DFT results

Compound; Space group; System; experiment; Theory; Remark; Result
Mo4S2Se5Te; Pm; niobium on the molybdenum site (NbMo) (next to 2 S, 3 Se and 1 Te), 1 in 16; -; HSE06+D3(BJ); -; "calculated widest gap in the density of states around EF 0.800 eV; calculated E_LUMO − E_HOMO 0.000 eV"
In3Al3As4Sb2; Cm; -; -; HSE06 hybrid DFT; -; "calculated widest gap in the density of states around EF 0.633 eV; calculated E_LUMO − E_HOMO 0.633 eV"
CuRhSiS4; Imma; -; -; HSE06 hybrid DFT; -; "calculated widest gap in the density of states around EF 1.809 eV; calculated E_LUMO − E_HOMO 1.809 eV"
ordered Mg0.75Cd0.25F2; Cmmm; neutral magnesium vacancy (VMg) (site 2 of 2), 24-atom cell; -; HSE06 hybrid DFT; -; "calculated widest gap in the density of states around EF 6.152 eV; calculated E_LUMO − E_HOMO 0.265 eV; M_tot per cell 2 μB; maximum site-projected spin moment 0.474 μB"
In5Ga3TeSe7; P3m1; neutral Se vacancy (site 7 of 7), 48-atom cell; -; r2SCAN+D3(BJ); -; "calculated widest gap in the density of states around EF 0.318 eV; calculated E_LUMO − E_HOMO 0.318 eV"
Pb3Sn3S4Se2; P3m1; neutral Pb vacancy (site 1 of 3), 36-atom cell; -; B1WC; doubtful: the cells may differ in a second way, such as a distortion that only some of them made, so their differences needn't come from the stated change; calculated widest gap in the density of states around EF 0.368 eV
Cu3PSe4; Pmn21; V substituting for Cu (site 1 of 2), 1 in 12; undoped Cu3PSe4 (Pmn21): band gap 1.35 eV (optical band gap); HISS; -; "calculated widest gap in the density of states around EF 1.328 eV; calculated E_LUMO − E_HOMO 1.328 eV"
BaZnSe2; P42/m; gallium on the zinc site (GaZn), 1 in 8; -; r2SCAN meta-GGA; -; "calculated widest gap in the density of states around EF 1.755 eV; calculated E_LUMO − E_HOMO 0.204 eV"